Calculated properties

crystal; symmetry; system; theory; remark; result; measured
AlTi₆Sb; #200; -; r²SCAN; -; net moment 0.9 μB/atom; -
BeHgTe₂; #122; Bi substitutional on Te; the study of a defect (r2SCAN+rVV10, against HSE06's band edges); -; defect's formation energy in mid-gap, under the growth that favours it 1.21 eV; -
Zr₅HfN₅; #12; -; OFR2; -; "density 8.21 g/cm³; states at Fermi level 0.41 per eV per atom"; -
ScBi₇K₁₆Cl₄₀; #8; -; HSEsol; -; "calculated band gap with spin-orbit coupling 3.62 eV; density 3.45 g/cm³; energy above competing phases 5 meV/atom"; -
AlCoFe₂; #129; -; r²SCAN; 47% if the elements aren't told apart; share of the equilibrium shape on its main form of face 29 %; -
GaCu₂GePS₃; #8; -; r²SCAN; -; "shear modulus 43 GPa; Young's modulus 111 GPa"; -
CoSi26C27; F-43m; -; r²SCAN; -; volume 10 Å³/atom; -
(0001)-oriented Al₂Ti₅C₃ surface; #166; -; RPBE; -; adsorption energy of Cl by RPBE -2.913 eV; -
La₄TeS₃; #194; -; r²SCAN; -; "density 5.86 g/cm³; energy above competing phases 12 meV/atom; cohesive energy 5.63 eV/atom; states at Fermi level 0.36 per eV per atom"; -
ScTaC; P-3m1; -; r²SCAN; -; "largest atomic moment 0.09 μB; magnetisation 0.00 T; size of the spin polarisation at Fermi level 0.00 %; lead of parallel spins over the best other order -22 meV per magnetic atom"; -
(010)-oriented TiAsTe surface; #71; -; r²SCAN; -; surface energy 0.5 J/m2; -
Mo2AlGe3; P1; neutral Mo vacancy; r²SCAN; -; change of the net moment by a vacancy 0.00 μB; -
AgCu₂Pd₂Y; #44; -; r²SCAN; -; "density 9.19 g/cm³; energy above competing phases -6 meV/atom; cohesive energy 4.32 eV/atom; states at Fermi level 0.26 per eV per atom"; -
(011̄5)-oriented OsTi₃Zr₂ surface; #166; -; r²SCAN; -; work function 3.6 eV; -
AlPtCa; #62; -; r²SCAN; -; volume 20 Å³/atom; volume = 19.82 Å³/atom (293 K, diffraction)
InCo₇N₂; #225; neutral N monovacancy, N-rich; r²SCAN; -; defect formation energy 0.8 eV; -
fayalite (Fe₂SiO₄); -; -; r²SCAN; -; net moment 0.0 μB/atom; -
ThAlSbO₆; #149; -; HSE06; -; energy of formation -2.8 eV/atom; -
(0001)-oriented AgAsO₃ surface; #148; -; r²SCAN; -; surface energy 0.5 J/m2; -
(112̄1)-oriented MnNbSi surface; #189; -; r²SCAN; on the MnSi side of (11−21), nearest to Mn; energy of H2's fragments side by side in r2SCAN -1.80 eV; -
LiGe₂N₃; #36; -; r2SCAN, without spin-orbit coupling, over all directions; -; mean electron mass 0.32 m_e; -
ZnCd₁₅Se₁₆; #229; -; B3LYP; -; net moment 0.0 μB/atom; -
Sn₃SbSe₆; #11; -; r2SCAN+rVV10; -; "shear modulus 13 GPa; Young's modulus 34 GPa"; -
Mg2Al2Po5; P-3m1; (0001) surface; HSE06, as a correction to r2SCAN+rVV10; -; "ionisation energy by HSE06 4.34 eV; electron affinity by HSE06 4.10 eV"; -
Zn₂BaO₃; #71; -; r2SCANh; -; volume 13 Å³/atom; -
(010)-oriented M'-TaDyO₄ surface; -; -; r²SCAN; 4f levels left out; ionization energy 7.9 eV; -
BeP₂; #15; -; the study of doping limits (r2SCAN+rVV10, against HSE06's band edges); -; "n-type doping limit below the conduction-band bottom -0.91 eV; p-type doping limit above the valence-band top -0.66 eV"; -
(101)-oriented Al₃Ag₆Mg surface; #11; -; r²SCAN; -; surface energy 0.9 J/m2; -
Mg32Nb15VO72; P3; gap: HSE06; the Bethe-Salpeter equation (on r2SCAN's bands); -; "binding energy of the lowest singlet exciton by the Bethe-Salpeter equation 1.747 eV; height of the lowest singlet exciton above the lowest triplet 342.4 meV"; -
Mg₃Si₂Se₆; #163; -; r2SCAN+rVV10; -; volume 23 Å³/atom; -
(001)-oriented double perovskite YSr₂SbO₆ surface; -; -; DD-RSH-CAM, as a correction to r2SCAN; "from the mean of two faces 1.2 eV apart; about 1.5 eV more on a face of like energy"; "ionisation energy by DD-RSH-CAM 6.88 eV; electron affinity by DD-RSH-CAM -0.52 eV"; -
K2GeSe3; P-1; -; r2SCAN+rVV10; -; volume 31 Å³/atom; -